DFT results

[r²SCAN+rVV10] orthorhombic NiSnSb (Pmn21): V/N = 20.5 Å³ per atom
[r2SCAN meta-GGA] monoclinic SrCaSn2Te4 (P2/m): V/N = 34.3 Å³ per atom
[HSE06 hybrid DFT] triclinic LiAg3Cd2Ge2Se6Te2 (P1): V/N = 27.5 Å³ per atom
[MACE-MPA-0 (machine-learned potential)] tetragonal PdAg8 (I4/mmm): V/N = 17.6 Å³ per atom
[GGA-PBEsol] monoclinic NbV3O8 (C2/m) (remark: doubtful): V/N = 12.1 Å³ per atom
[rVV10] orthorhombic TaNi2Te2 (Pnma): V/N = 20.5 Å³ per atom; vs measured: volume 19.68 Å³/atom (diffraction)
[GGA-PBEsol] Au2In2SnBi (R3m): V/N = 24.9 Å³ per atom
[r2SCAN meta-GGA] orthorhombic InAu2Bi (Pmma): V/N = 24.3 Å³ per atom
[GGA-PBEsol] Ba2SiSe2S2 (P21/m): V/N = 27.5 Å³ per atom
[GGA-PBEsol] monoclinic Hf2ScRu4In (P2/m): V/N = 16.2 Å³ per atom
[r²SCAN+D3(BJ)-ATM] monoclinic NbVS5 (P21/m): V/N = 18.7 Å³ per atom
[r2SCAN meta-GGA] orthorhombic Pd2Mn3Ni2 (Fmm2) (remark: doubtful: it relaxed to a cell whose proportions differ from the given one's by over 8%): V/N = 14.0 Å³ per atom
[PET-OMat-S (machine-learned potential)] hexagonal MoNiAs (P-62m): V/N = 13.7 Å³ per atom
[MACE-MPA-0 (machine-learned potential)] cubic ZrIrCoZn (F-43m): V/N = 15.1 Å³ per atom
[GGA-PBEsol] orthorhombic GdPd2Si (Pnma): V/N = 17.3 Å³ per atom
[GGA-PBEsol] tetragonal Cd5S4Se (I-4): V/N = 25.2 Å³ per atom